{"compound": "LiBC₅ (010)", "space_group": "Amm2", "system": "7.6 Å thick film", "method": "PBE", "calculated smallest direct gap [eV]": 1.593}
{"compound": "ZrSn₃S₈", "space_group": "P2/m", "system": "isolated sheet, layer count 2", "method": "HSE06@PBE", "calculated smallest direct gap [eV]": 2.127}
{"compound": "ordered Mg₀.₅Zn₀.₅O (110)", "space_group": "P4/mmm", "system": "10.6 Å thick film", "method": "PBE+D3(BJ)", "calculated smallest direct gap [eV]": 2.713, "observed": "Mg0.5Zn0.5O (alloy, P63mc): band gap 4.5 eV (film)"}
{"compound": "In₃PAsSb (010)", "space_group": "Cm", "system": "6.5 Å thick film", "method": "SCAN", "calculated smallest direct gap [eV]": 1.015}
{"compound": "ordered InP₀.₄As₀.₆ (112̄0)", "space_group": "R3m", "system": "4.2 Å thick film", "method": "LDA", "calculated smallest direct gap [eV]": 1.841, "observed": "InP0.4As0.6 (alloy, F-43m): band gap 0.79 eV (film, 77 K, photoluminescence)"}
{"compound": "HfTiN2Cl2", "space_group": "Pmm2", "method": "PBE+D3(BJ)", "calculated smallest direct gap [eV]": 0.970}
{"compound": "Ta₂O₅ (010)", "space_group": "Pmmn", "system": "19.5 Å thick film", "method": "HSE06@PBE", "calculated smallest direct gap [eV]": 3.809, "observed": "bulk Ta2O5 (Amm2): band gap 4.0 eV (powder, diffuse reflectance)"}
{"compound": "HP3-SiS₂ (110)", "system": "7.6 Å thick film", "method": "PBE+D3", "calculated smallest direct gap [eV]": 2.327}
{"compound": "In₄GaAlN₆ (010)", "space_group": "Cm", "system": "5.1 Å thick film", "method": "PBEsol", "calculated smallest direct gap [eV]": 0.324}
{"compound": "M'-YTaO₄ (010)", "system": "16.3 Å thick film", "method": "HSE06@PBE", "calculated smallest direct gap [eV]": 6.177, "observed": "bulk YTaO4 (C2/c): optical gap 5.0 eV (single crystal, absorption edge from Tauc plots of polarized transmittance)"}
{"compound": "GaS", "space_group": "R3̄m", "system": "isolated sheet, layer count 3", "method": "PBE", "calculated smallest direct gap [eV]": 1.860, "observed": "GaS (3-layer polytype, R-3m): band gap 2.55 eV (film, room-temperature photoluminescence)"}
{"compound": "YSeH", "space_group": "P6̄m2", "method": "HSE06@PBE", "calculated smallest direct gap [eV]": 2.842}
{"compound": "Al4PAs2Sb", "space_group": "R3m", "system": "(11-20) surface, 6.1 Å film", "method": "PBE", "remark": "doubtful: the gap is so narrow that the bands may be crossed or inverted", "calculated smallest direct gap [eV]": 0.114}
{"compound": "Al2CS", "space_group": "P3m1", "method": "HSE06@PBE", "calculated smallest direct gap [eV]": 3.156}
{"compound": "SnO2", "space_group": "P3221", "system": "(0001) surface, 6.3 Å film", "method": "PBE", "calculated smallest direct gap [eV]": 1.316, "observed": "bulk SnO2 (rutile, P42/mnm): band gap 3.5 eV"}
{"compound": "alumotantite (AlTaO₄)", "system": "(010) facet, 11.3 Å thick film", "method": "HSE06@PBE", "calculated smallest direct gap [eV]": 5.428}
{"compound": "ordered Sn₀.₅Ge₀.₅F₂", "space_group": "P2₁", "system": "isolated sheet, layer count 2", "method": "HSEsol", "calculated smallest direct gap [eV]": 5.179}
{"compound": "In₂GaAs₃ (100)", "space_group": "I4̄m2", "system": "4.2 Å thick film", "method": "optB88-vdW", "calculated smallest direct gap [eV]": 1.236}
{"compound": "NaLiSb₂Se₄ (010)", "space_group": "Cm", "system": "14.3 Å thick film", "method": "SCAN", "calculated smallest direct gap [eV]": 0.389}
{"compound": "BiInSe₃", "space_group": "P2₁/m", "system": "isolated sheet, layer count 2", "method": "PBE+D3(BJ)", "calculated smallest direct gap [eV]": 0.567}
{"compound": "CdZnSe2", "space_group": "P3m1", "system": "(11-20) surface, 10.3 Å film", "method": "HSE06@PBE", "calculated smallest direct gap [eV]": 2.395, "observed": "bulk CdZnSe2 (alloy, F-43m): band gap 2.1 eV (experimental value quoted from Adachi's 2009 compilation)"}
{"compound": "CaTiO₂Te (112̄0)", "space_group": "P3m1", "system": "3.7 Å thick film", "method": "PBE", "calculated smallest direct gap [eV]": 1.706}
{"compound": "Li₂Te", "system": "(111) slab, thickness of about 11 Å, with substitution of the outermost Li by Na", "method": "SCAN", "calculated smallest direct gap [eV]": 2.052}
{"compound": "YScN₂ (110)", "space_group": "P4/mmm", "system": "7.0 Å thick film", "method": "PBEsol", "remark": "doubtful: the gap is so narrow that the bands may be crossed or inverted", "calculated smallest direct gap [eV]": 0.041}